Simulation summary

crystal  space group  case  measured  theory  remark  result
Ca1 Ga4  I4/mmm, no. 139  La substituting for Ca, 1 in 9  -  BEEF-vdW  doubtful: it includes the strain energy of another functional's geometry  substitutional energy -0.80 eV
Al2 Pd1 Ti3  Cmmm, no. 65  (100) facet, 9.5 Å film  -  DFT (PBEsol)  -  theoretical band gap E_g 0.00 eV
Hf1 N2 Ti1  I41/amd, no. 141  -  -  PET-OMat-S (machine-learned potential)  -  ΔH_f -1.78 eV atom⁻¹
Al2 La1 Y1  P4/mmm, no. 123  -  -  DFT (PBEsol)  -  elastic constant C13 51.00 GPa; elastic constant C33 84.55 GPa; elastic constant C44 59.68 GPa; ν (Hill average) 0.258; longitudinal wave velocity of the polycrystalline aggregate 4.746 km s⁻¹; shear sound speed (polycrystalline) 2.709 km s⁻¹
Sc6 Se5 Si1  C2/m, no. 12  -  -  DFT (PBEsol)  -  ΔH_f -1.58 eV atom⁻¹
Ge1 Ru2 Ta1  -  (100)-cut slab, about 8 Å thick (on the ordered crystal's own axes), with Cu for the outermost Ru  -  r2SCAN meta-GGA  -  theoretical band gap E_g 0.00 eV
Au1 In2 Sb1 Sn2  R-3m, no. 166  -  -  PET-OMAD-S (machine-learned potential)  -  ΔH_f -0.04 eV atom⁻¹
Sc3Zr2N4  R-3m  -  -  DFT (PBEsol)  -  density of states N(E) averaged over approximately E_F ± 0.2 eV 0.325 states/eV per atom; Hill shear modulus 95.42 GPa; Hill Young's modulus E_H 241.5 GPa; elastic constant C11 378.5 GPa; elastic constant C12 96.74 GPa; elastic constant C13 76.99 GPa
Y2In3  Fdd2  Cd substituting for In (11-fold site), 1 in 18  -  HSE06 hybrid DFT  -  substitutional energy 0.33 eV
Ge2C  I41/amd  -  -  r2SCAN+rVV10  -  density of states N(E) averaged over approximately E_F ± 0.2 eV 0.099 states/eV per atom
Co3 Pd2 Pt1  C2/m, no. 12  -  -  DFT (PBEsol)  -  magnetic moment per atom 1.07 μB per atom
copper aluminum ditelluride (CuAlTe2)  Pm, no. 6  -  CuAlTe2 (I-42d): band gap 2.06 eV (approximate)  DFT-LDA  -  theoretical band gap E_g 0.71 eV
C4 Hf3 Zr1  P4/mmm, no. 123  (110) facet, 11.6 Å film  -  r2SCAN+rVV10+SOC  -  density of states N(E) averaged over approximately E_F ± 0.2 eV 0.156 states/eV per atom
Cr1 Ge1 Mn2 N1  I4/mcm, no. 140  -  -  HSE06 hybrid DFT  -  magnetic moment per atom 1.34 μB per atom
Ir4RhAl5  P4/mmm  (110) surface, 6.3 Å film  -  rMS-RPBEl  doubtful: it includes the strain energy of another functional's geometry  surface energy σ 2.20 J/m2
Hf6InN  R-3  -  -  r2SCAN-L  doubtful: it includes the strain energy of another functional's geometry  ΔH_f -0.52 eV atom⁻¹
Al4 Ba2 Ge1 Si3  C222, no. 21  Sn substituting for Si (5-fold site), 1 in 9  -  HSEsol  -  density of states N(E) averaged over approximately E_F ± 0.4 eV 0.266 states/eV per atom
TiTe2  P63mc  sheet, 2 layers  TiTe2 (1T-CdI2 type, P-3m1): work function 5.5 eV ((001) face, very-low-energy electron diffraction)  vdW-DF-cx  -  work function 5.04 eV
RhCuSe4  P2/m  (100) surface, 9.6 Å film  -  DFT (PBEsol)  -  theoretical band gap E_g 0.00 eV
CdSn7O8  Pmm2  -  -  r2SCAN meta-GGA  -  density of states N(E) averaged over approximately E_F ± 0.4 eV 0.095 states/eV per atom
Pt2 S1 Se3  -  Sb substituting for Se (site 5 of 6) in a sheet, 16.7% Sb  -  HSE06 hybrid DFT  doubtful  work function 6.01 eV
H-phase Ti2AlC  -  Ir substituting for Al, 1 in 8  -  r2SCAN meta-GGA  -  density of states N(E) averaged over approximately E_F ± 0.4 eV 0.496 states/eV per atom
Ca1 In5 Zn1  P4/mmm, no. 123  Y substituting for Ca, 1 in 4  -  DFT (PBEsol)  -  substitutional energy -0.31 eV
Ca3 Ga1 In2 Mg3  P-62m, no. 189  -  -  HSE06 hybrid DFT  -  theoretical band gap E_g 0.00 eV
Mg4 Zr5  I4/mmm, no. 139  (100) facet, 4.7 Å film  -  DFT (PBEsol)  -  work function 3.51 eV
Be1 Te2 Zn1  Pmn21, no. 31  Se substituting for Te (next to 1 Be and 3 Zn), 1 in 16  -  DD-r2SCANH  -  theoretical largest E_g near the Fermi energy 3.026 eV; theoretical HOMO-LUMO gap 3.026 eV
Ag1 Er1 Te2  P-421m, no. 113  (100) facet, 3.5 Å film  -  HSE06 hybrid DFT  doubtful: it includes the strain energy of another functional's geometry  surface energy σ 0.46 J/m2
In2 Mn1 S6 Zr2  C2/m, no. 12  (010) facet, 10.9 Å film  -  HSE06 hybrid DFT  not the ground state  maximum site-projected spin moment 4.444 μ_B
Cd2 Mg2 S1 Te3  C2, no. 5  -  -  HSE06 hybrid DFT  -  cell length a 14.11 angstrom; b lattice parameter 6.322 angstrom; lattice constant c 6.326 angstrom
Al3 As2 In4 Sb5  Cm, no. 8  Zn substituting for Al (next to 4 Sb), 1 in 9  -  DFT (PBEsol)  -  substitutional energy 0.49 eV
Ag1 Ba1 Se3 Y1  Cmcm, no. 63  (110) facet, 4.0 Å film  -  DFT (PBEsol)  -  surface energy σ 0.70 J/m2
Li2TlCl3  Immm  (010) surface, 12.8 Å film  -  mBEEF  doubtful: it includes the strain energy of another functional's geometry  surface energy σ 0.13 J/m2